DFT results

MACE-MPA-0 (machine-learned potential) run on NaLiCu2Se2 (No. 71) finished: volume = 26 Å³/atom
DFT (LDA) run on SnHfO4 (No. 65) finished: volume = 12 Å³/atom
r²SCAN+rVV10 run on La2AsN2 (No. 139), at 2 GPa finished: volume = 21 Å³/atom
DFT (LDA) run on rock-salt NaF (Fm-3m) finished: volume = 11 Å³/atom; vs experiment: volume = 12.49 Å³/atom (341 K, diffraction)
PET-MAD-S 1.6 (machine-learned potential) run on MgHgS2 (No. 115), -3.6% biaxial strain in the (001) plane finished: volume = 24 Å³/atom
DFT (PBE) run on Ge3SiO8 (No. 10) finished: volume = 9 Å³/atom
DFT (PBE) run on ScYTa2O8 (C2) finished: volume = 12 Å³/atom
DFT (PBEsol) run on wolfram (W) (No. 229) finished: volume = 16 Å³/atom; vs experiment: volume = 15.85 Å³/atom (diffraction)
DFT (r2SCAN) run on Mg4IBr7 (Cm) finished: volume = 27 Å³/atom
PET-OMAD-S (machine-learned potential) run on CsCl-type ruthenium monoaluminide, -1% uniaxial strain along [111] finished: volume = 13 Å³/atom; vs experiment: unstrained RuAl (Pm-3m): volume = 13.39 Å³/atom (diffraction)
MACE-MPA-0 (machine-learned potential) run on Ta2Ag (No. 164) finished: volume = 18 Å³/atom
PET-MAD-S 1.6 (machine-learned potential) run on Ti2ZrN3 (P2/m) finished: volume = 10 Å³/atom